DFT results

1. Zn3InAlO6 (R3m): LAK mean atomic volume 11.8 Å^3/atom
2. In<sub>2</sub>GaAs<sub>2</sub>Sb (Imm2): MACE-MPA-0 (machine-learned potential) mean atomic volume 29.8 Å^3/atom
3. marcasite-type RuSb<sub>2</sub>, -2% biaxial strain in the (001) plane: DFT (r2SCAN) mean atomic volume 20.9 Å^3/atom [measured: unstrained RuSb2 (Pnnm): volume = 21.05 Å³/atom (diffraction)]
4. ZrZn (Pm-3m): optB86b-vdW mean atomic volume 18.2 Å^3/atom [measured: volume = 18.56 Å³/atom (diffraction)]
5. InAlAsSb (Pmm2): PET-OMat-S (machine-learned potential) mean atomic volume 23.6 Å^3/atom
6. SrCd2P2 (P-3m1): DFT (PBE) mean atomic volume 24.3 Å^3/atom
7. B<sub>6</sub>N<sub>5</sub>Sb (R32): rVV10 mean atomic volume 11.8 Å^3/atom
8. CaMn<sub>2</sub>SbBi (P3m1), +1.6% uniaxial strain along [11-20]: PET-OMat-S (machine-learned potential) mean atomic volume 27.5 Å^3/atom
9. MgAl<sub>2</sub> (Cmcm): DFT (PBE) mean atomic volume 18.3 Å^3/atom
10. Sr<sub>2</sub>Pb<sub>2</sub>ZrSnTi<sub>2</sub>O<sub>12</sub> (I4mm), -2% biaxial strain in the (110) plane: CHGNet 0.3.0 (machine-learned potential) mean atomic volume 13.2 Å^3/atom
11. TaNbCN (R3m): DFT (PBE) mean atomic volume 11.1 Å^3/atom
12. NaPSeTe (R3m): PET-MAD-S 1.6 (machine-learned potential) mean atomic volume 24.3 Å^3/atom
13. AgCu<sub>2</sub>In (F-43m), at 2 GPa: DFT (PBEsol) mean atomic volume 14.8 Å^3/atom
14. MnS2 (Fd-3m): MACE-MPA-0 (machine-learned potential) mean atomic volume 18.8 Å^3/atom [measured: MnS2 (Pa-3): volume = 18.76 Å³/atom (diffraction)]
15. PtNi<sub>3</sub>Si<sub>4</sub> (Pm): DFT (PBE) mean atomic volume 13.1 Å^3/atom
16. Rb<sub>2</sub>CrF<sub>6</sub> (Fm-3m), +2% biaxial strain in the (001) plane: DFT (PBE) mean atomic volume 18.2 Å^3/atom [measured: unstrained Rb2CrF6 (Fm-3m): volume = 17.20 Å³/atom (diffraction)]
17. Cd<sub>3</sub>Ga<sub>2</sub>SiO<sub>8</sub> (Cm): SevenNet-0 (machine-learned potential) mean atomic volume 12.2 Å^3/atom
18. SrPbSn<sub>2</sub>O<sub>6</sub> (I-42m), -1% uniaxial strain along [110]: SevenNet-0 (machine-learned potential) mean atomic volume 13.8 Å^3/atom
19. InBNSb (P3m1), +0.75% biaxial strain in the (11-20) plane: DFT (PBEsol) mean atomic volume 17.3 Å^3/atom
20. tetragonal perovskite BaTiO<sub>3</sub>: DFT (r2SCAN) mean atomic volume 12.9 Å^3/atom [measured: volume = 12.85 Å³/atom (diffraction)]
21. Hf<sub>3</sub>Nb<sub>2</sub>Mo<sub>3</sub>N<sub>8</sub> (Pm): DFT (PBEsol) mean atomic volume 10.7 Å^3/atom
22. ordered TiSe<sub>0.5</sub>S<sub>0.5</sub> (Imm2): DFT (PBEsol) mean atomic volume 15.4 Å^3/atom
23. CuBiF<sub>4</sub> (Cmmm), at 12 GPa: RPBE mean atomic volume 14.4 Å^3/atom
24. Sr<sub>3</sub>Nb<sub>2</sub>S<sub>7</sub> (C2/m): PET-MAD-S 1.6 (machine-learned potential) mean atomic volume 23.7 Å^3/atom
25. Nb<sub>2</sub>PtPdSi<sub>2</sub> (Pmn2<sub>1</sub>), +1% biaxial strain in the (001) plane: DFT (PBEsol) mean atomic volume 15.1 Å^3/atom
26. body-centered cubic Nb: DFT (PBEsol) mean atomic volume 17.5 Å^3/atom [measured: volume = 18.56 Å³/atom (diffraction)]
27. ordered Sn<sub>0.25</sub>Ge<sub>0.75</sub>Te (C2/m): DFT (PBEsol) mean atomic volume 27.1 Å^3/atom
28. TlV<sub>3</sub>O<sub>8</sub> (P2<sub>1</sub>/m): PBE+U mean atomic volume 15.2 Å^3/atom [measured: volume = 13.55 Å³/atom (diffraction)]
29. rocksalt InN: CHGNet 0.3.0 (machine-learned potential) mean atomic volume 13.2 Å^3/atom [measured: InN (P63mc): volume = 15.39 Å³/atom (diffraction)]
30. Sr2ZrNbO6 (P4/mmm): DFT (r2SCAN) mean atomic volume 13.7 Å^3/atom
31. ordered Hf<sub>0.5</sub>Zr<sub>0.5</sub>O<sub>2</sub> (P-4m2), +2% uniaxial strain along [100]: DFT (PBE) mean atomic volume 11.5 Å^3/atom
32. rocksalt CsF: AM05 mean atomic volume 27.6 Å^3/atom [measured: volume = 27.11 Å³/atom (diffraction)]